Calculations on LiRuAs2O6 in #146 with HSE06 hybrid DFT (remark: not the ground state; doubtful) yield a mean atomic volume of 13.7 A^3/atom.
With r2SCAN meta-GGA, we obtain for CuGaSeTe in #9 a mean atomic volume of 24.5 A^3/atom.
With EAM (force field), we obtain for B19 TiAu martensite (biaxial ε∥ = -3%, (100) plane) a mean atomic volume of 17.3 A^3/atom. When unstrained TiAu (Pm-3m) is measured, the volume is 17.23 Å³/atom (diffraction).
With DFT (PBEsol), we obtain for ordered Ge0.25Sn0.625Si0.125 in #35 (biaxial ε∥ = +1.5%, (001) plane) a mean atomic volume of 31.8 A^3/atom.
Calculations on Ru4Al3Ge in #229 with r2SCAN meta-GGA yield a mean atomic volume of 13.3 A^3/atom.
Calculations on ordered AlP0.4As0.4Sb0.2 in #160 with r2SCAN+SOC yield a mean atomic volume of 23.1 A^3/atom.
With DFT-LDA, we obtain for gallium trichloride in #148 (at p = 3 GPa) a mean atomic volume of 19.6 A^3/atom. In the lab, GaCl3 (C2/m) at ambient pressure shows a volume of 29.31 Å³/atom (diffraction).
With HSE06 hybrid DFT, we obtain for CuIn2PSe2 in #119 (at p = 8 GPa) a mean atomic volume of 22.7 A^3/atom.